First-principles data

- ScAlO3 in R-3: MACE-MPA-0+D3(BJ) (machine-learned potential) ΔEf -3.46 eV atom⁻¹
- NbSiC₂ in #186: SevenNet-0 (machine-learned potential) (remark: doubtful: it relaxed to a cell whose proportions differ from the given one's by over 8%) ΔEf -0.10 eV atom⁻¹
- VSe₂ in #164, two-dimensional (2D) nanosheet, 1 ML: MACE-MPA-0 (machine-learned potential) (remark: doubtful: it includes the strain energy of another functional's geometry) ΔEf -0.69 eV atom⁻¹
- Hg₅Cd₂Te₇ in #160: PBE ΔEf -0.29 eV atom⁻¹
- CdHgSeTe in R3m: SevenNet-0 (machine-learned potential) ΔEf -0.37 eV atom⁻¹
- M'-type TaYO₄: PBE ΔEf -3.35 eV atom⁻¹; vs measured: formation enthalpy = -2067 kJ/mol (M' monoclinic, powder, 298 K, oxide melt solution calorimetry with literature oxide enthalpies)
- Ga4AlP3Sb2 in Cm: PET-OMAD-S+D3(BJ) (machine-learned potential) ΔEf -0.24 eV atom⁻¹
- TiO₂ in #154: PBEsol ΔEf -3.03 eV atom⁻¹; vs measured: TiO2 (rutile, P42/mnm): formation enthalpy = -945 kJ/mol (298 K)
- Sc₅Y₂N₇ in #12: PBEsol ΔEf -1.98 eV atom⁻¹
- NbWS2Se2 in Cm: optB86b-vdW (remark: doubtful: it includes the strain energy of another functional's geometry) ΔEf -0.90 eV atom⁻¹
- SnGeSeTe in Pmc21, sheet, 1 layer: rev-vdW-DF2 ΔEf -0.08 eV atom⁻¹
- Ga6P5As in P3m1: LDA (remark: doubtful: it includes the strain energy of another functional's geometry) ΔEf -0.39 eV atom⁻¹
- PtWTa₂Si₄ in #6: AM05 (remark: doubtful: it includes the strain energy of another functional's geometry) ΔEf -0.31 eV atom⁻¹
- SnSO4 in Pnma: SevenNet-0 (machine-learned potential) (remark: doubtful: it includes the strain energy of another functional's geometry) ΔEf -1.40 eV atom⁻¹; vs measured: formation enthalpy = -887 kJ/mol (298.15 K)
- Ni₃Pt₂PdGe₂Si in #6: RPBE ΔEf -0.43 eV atom⁻¹
- Sb₂S₃ in #62, two-dimensional (2D) nanosheet, 1 ML: PBE+D3(BJ) ΔEf -0.24 eV atom⁻¹
- tetragonal InLiO₂: PBE (remark: doubtful: it includes the strain energy of another functional's geometry) ΔEf -1.70 eV atom⁻¹
- WHfO₄ in #4: LAK (remark: doubtful: it includes the strain energy of another functional's geometry) ΔEf -2.80 eV atom⁻¹
- W₃GeSi₅ in #42: PBE (remark: doubtful: it includes the strain energy of another functional's geometry) ΔEf -0.25 eV atom⁻¹
- HfTiS2Se2 in Pm: rev-vdW-DF2 ΔEf -1.46 eV atom⁻¹
- Pb3SiGe2C6 in P31m: PBE ΔEf 0.97 eV atom⁻¹
- ZrHfGe₂O₈ in #89: MACE-MPA-0 (machine-learned potential) ΔEf -2.69 eV atom⁻¹
- LiBaTeF in #129: PBEsol ΔEf -2.33 eV atom⁻¹
- AlTi in #47: PBE (remark: doubtful: it includes the strain energy of another functional's geometry) ΔEf -0.19 eV atom⁻¹; vs measured: AlTi (P4/mmm): formation enthalpy = -75.32 kJ/mol, or -0.3903 eV/atom